Simulation summary

Formula, Symmetry, System, Functional, Remark, Result, experiment
rhombohedral TlTbTe2, "R-3m, No. 166", -, "PBEsol, with HSE06's band energies", -, "τm (electrons) 21 fs; electron mobility μe along the most favorable axis, from full electron–phonon matrix elements 46 cm²/(V s); thermopower magnitude at an electron density of 10¹⁸ cm⁻³ from the same model 580 μV K⁻¹; HSE06 electron DOS effective mass 2.72 m₀; ab-plane electron mobility μe for tetragonal, trigonal or hexagonal symmetry 46 cm²/(V s); weighted mobility of electrons 190 cm²/(V s)", -
hexagonal V4SiC3, "P63/mmc, No. 194", -, r2SCAN with the coupling to phonons, -, "r2SCAN electronic specific heat coefficient γ, including any spin-orbit correction 24.57 mJ/(mol K²)", -
CsAuBr3, Pm-3m, -, r2SCAN meta-GGA, -, plasma energy (minimum over polarisation directions) 3.72 eV; median-to-maximum ratio of the plasma frequencies along the three principal axes 1; solar absorptance of a flat surface 58 %; light transmittance τv of a layer of thickness 10 nm under daylight illumination 79 %; localized surface plasmon resonance quality factor −ε1/ε2 at 633 nm 0.00; reflectance at 633 nm 11 %, -
orthorhombic Ba2SiO3(TeO3), "P212121, No. 19", -, HSE06 hybrid DFT, -, calculated minimum direct energy gap 3.91 eV; calculated electronic band gap Eg with SOC included 3.91 eV; mass per unit volume 4.96 g cm⁻³; energy above the convex hull of competing phases 18 meV per atom, -
rhombohedral HgSiO3, "R-3, No. 148", -, r2SCAN0, without LO-TO splitting, ω_max(Γ) 1131 cm^-1, -
Ca3MgTe2Br4, R3m, -, r2SCAN+rVV10, -, net magnetic moment μ 0.0 Bohr magnetons per atom, -
tetragonal TaW8, "I4/mmm, No. 139", -, r2SCAN meta-GGA, -, incompressibility 306 GPa, -
triclinic Ti(NH3)2(CH4)F4·H2O, "P1, No. 1", -, HSE06 hybrid DFT, -, calculated Eg 5.6 eV, -
monoclinic GaRhMo3O8, "Cc, No. 9", -, r2SCAN+U, -, rigidity modulus 57 GPa; elastic modulus 148 GPa, -
orthorhombic MgScTe2, "Pmma, No. 51", -, r2SCAN meta-GGA, -, ΔHf -1.1 eV/atom, -
cubic Sr4Zn4Sn18Ge, "I-43m, No. 217", -, r2SCAN meta-GGA, -, mass per unit volume 5.76 g cm⁻³; energy above the convex hull of competing phases 55 meV per atom; cohesive energy Ec 3.00 eV/atom, -
triclinic ordered CsRb1.5K0.5TaO4, "P1, No. 1", -, PBE0, -, electronic dielectric constant 2.55; lowest optical phonon frequency at Γ 26 cm^-1; highest Γ-point phonon frequency including LO–TO splitting 857 cm^-1, -
orthorhombic CdGa4ON4, "Cmc21, No. 36", -, r2SCAN meta-GGA, -, ΔHf -0.7 eV/atom, -
MgZr3N4, Pm-3m, -, "phonons alone in r2SCAN, at 300 K", -, mean free path of conduction electrons at 300 K with the r2SCAN meta-GGA 8.1 nm, -
Zn3WN4, P-43m, -, HSE06 hybrid DFT, -, calculated Eg 3.1 eV, "Zn3WN4 (Pmn21): band gap = 4.0 eV (powder, diffuse reflectance)"
fluorite-type PtSn2, Fm-3m, -, r2SCAN meta-GGA, -, ΔHf -0.4 eV/atom, -
hexagonal TlAgO2, "P63/mmc, No. 194", -, r2SCAN+rVV10, -, ΔHf -0.6 eV/atom, -
triclinic MoO(SO4), "P-1, No. 2", -, Boltzmann equation in the hybrid HSE06, -, "proportion of lattice thermal conductivity due to interband phonon tunnelling at 300 K (Boltzmann transport, HSE06) 8.98 %; average frequency-normalised phonon broadening at 300 K at the HSE06 level 3.9 %", -
CoSbS, Pbca, "(001) surface, no spin", r2SCAN meta-GGA, -, E_surf 0.8 J/m2, -
orthorhombic CaLuB3O7, "Cmm2, No. 35", -, DD-r2SCANH with spin-orbit coupling, -, calculated Eg 9.4 eV, -
monoclinic Te2Se, "C2, No. 5", -, HSE06 hybrid DFT, -, calculated minimum direct energy gap 0.94 eV, -
CaTa2O4, Cmm2, temperature: 300, r2SCAN meta-GGA, -, "lattice thermal conductivity along the most conductive direction at 300 K (BTE, r2SCAN) 46.42 W m-1 K-1; average lattice thermal conductivity κL at 300 K without isotope scattering (Boltzmann transport equation, r2SCAN) 34.63 W m-1 K-1; proportion of heat-carrying phonon scattering due to four-phonon interactions in an r2SCAN BTE calculation at 300 K 3.1 %; phonon MFP at 50% of cumulative κL at 300 K from the Boltzmann transport equation with r2SCAN 101.6 nm; a-axis lattice thermal conductivity at 300 K (r2SCAN, phonon BTE) 10.94 W m-1 K-1; lattice thermal cond. κ_latt ∥ b (T = 300 K, r2SCAN, Boltzmann eq.) 46.42 W m-1 K-1", -
monoclinic MgMnF4, "P21/c, No. 14", -, r2SCAN+U, -, "r2SCAN+U BTE phonon MFP at 50% thermal conductivity accumulation at 300 K 14.3 nm; Γ_4ph/Γ_total of heat-carrying phonons at 300 K (r2SCAN+U, BTE) 10.4 %", -
MgWMo2N6, R3m, -, r2SCANh, -, ΔHf -0.7 eV/atom, -